Computed values

According to PBEsol, BaSrZr2O6 (Fm-3m, no. 225) (under 8 GPa) (remark: doubtful) has an orientationally averaged effective hole mass (harmonic average) of 1.185 m0. According to PBE, ZrGeO4 (Cmmm, no. 65) (at the lattice parameters of TiGeO4) has a theoretical minimum direct band gap of 1.691 eV. According to HSEsol, Si2GeSn (P3m1, no. 156) (under 4 GPa) has a theoretical minimum direct band gap of 0.433 eV. According to RPBE, WV7N8 (P-3m1, no. 164) (remark: doubtful: it includes the strain energy of another functional's geometry) has an E_f of -0.72 eV/atom. According to EAM (force field), D022 TaAl3 (I4/mmm) (-2% uniaxial strain along [110]) has an atomic volume of 16.8 Å^3/atom. When unstrained TaAl3 (I4/mmm) is measured, the volume is 15.75 Å³/atom (293 K, diffraction). According to rev-vdW-DF2, Ge2BiSbTe5 (R3m, no. 160) has an a-axis lattice constant of 4.262 angstrom, a c-axis length of 53.65 angstrom, a density of 6.575 g/cm^3, a mean distance to the closest neighbouring atom of 2.974 angstrom, a minimum first-shell distance around Ge of 2.840 angstrom and a longest Ge–neighbour distance in the first coordination sphere of 2.848 angstrom. According to PET-MAD-S 1.6 (machine-learned potential), HfTiMo2C4 (C2/m, no. 12) (uniaxial strain ε = -1% along [010]) has an atomic volume of 10.7 Å^3/atom. According to r2SCAN, rock-salt YAs has an atomic volume of 24.7 Å^3/atom. In experiments on it, the volume is 24.21 Å³/atom (diffraction). At the MACE-MPA-0+D3(BJ) (machine-learned potential) level, Mg4Zn3O7 (Imm2) (+3% biaxial strain in the (010) plane) shows an atomic volume of 10.0 Å^3/atom. According to vdW-DF2, ZrMoS4 (P-6m2, no. 187) has an atomic volume of 22.1 Å^3/atom. According to PBEsol, orthorhombic PdSi ((010) biaxial strain, ε = +3%) has an a-axis lattice constant of 5.710 angstrom, a lattice parameter b of 3.272 angstrom, a c-axis length of 6.270 angstrom, a density of 7.625 g/cm^3, a mean distance to the closest neighbouring atom of 2.459 angstrom and a minimum first-shell distance around Pd of 2.459 angstrom. In experiments on PdSi (Pnma), a = 5.617, b = 3.391, c = 6.153 Å (diffraction, on the paper's own axes). In experiments on unstrained PdSi (Pnma), the density is 7.69 g/cm³. At the r2SCAN level, a two-dimensional structure of TaS2 shows an E_vac − E_F of 6.04 eV. According to PET-OMat-S (machine-learned potential), Sc3AlN4 (C2/m, no. 12) (-2.4% biaxial strain parallel to (001), zero out-of-plane strain) (remark: without LO-TO splitting) has a maximum zone-center phonon frequency (no LO-TO splitting) of 693 1/cm. At the HSE06@PBE level, a two-dimensional structure of GeS (+1.6% in-plane uniaxial strain perpendicular to the shortest lattice vector) shows a conduction band minimum below the vacuum level of 3.04 eV. At the r2SCAN+D3(BJ)-ATM level, α-SnO (P4/nmm) (+1.5% biaxial strain in the (001) plane) (remark: without LO-TO splitting) shows a maximum zone-center phonon frequency (no LO-TO splitting) of 450 1/cm. According to rev-vdW-DF2, GeWSe4 (P2/m, no. 10) has an atomic volume of 22.5 Å^3/atom. At the MEAM (force field) level, α-Ti ((0001) biaxial strain, ε = -0.5%) shows an atomic volume of 17.2 Å^3/atom. In the lab, unstrained Ti (P63/mmc) shows a volume of 17.64 Å³/atom (diffraction). At the LDA level, GeSi7 (P-43m, no. 215) ((001) biaxial strain, ε = -1.5%) shows a ΔE vs. the undeformed cell of 4.748 meV per atom and a mean in-plane stress σ_∥ (positive = tensile) of -2.609 GPa. According to PBEsol, fluorite-type SnO2 (Fm-3m) (remark: doubtful: it includes the strain energy of another functional's geometry) has an energy difference ΔE vs. the rutile-type polymorph of 224.4 meV per atom. According to LDA, Mn2HgSn (Pmmm, no. 47) (+4.5% biaxial strain parallel to (100), zero out-of-plane strain) has a N(E) within ~0.4 eV of E_F of 0.704 states/eV per atom and a largest on-site spin moment of 4.047 Bohr magnetons. At the PW91 level, NiFe (Pm-3m, no. 221) (remark: doubtful: it includes the strain energy of another functional's geometry) shows an E_f of 0.07 eV/atom. At the revPBE level, VNi5Co4 (P4/mmm, no. 123) shows a theoretical energy band gap of 0.00 eV. At the rigid-ion Morse (force field) level, GeSiO4 (I-4, no. 82) (uniaxial strain ε = -3% along [100]) (remark: doubtful) shows a ΔE vs. the undeformed cell of 6.249 meV per atom and a longitudinal stress in uniaxial tension (+) or compression (−) of -3.290 GPa. According to MACE-MPA-0 (machine-learned potential), TiSiO4 (P-421m, no. 113) (at the lattice parameters of GeSiO4) has a bulk modulus K of 302 GPa.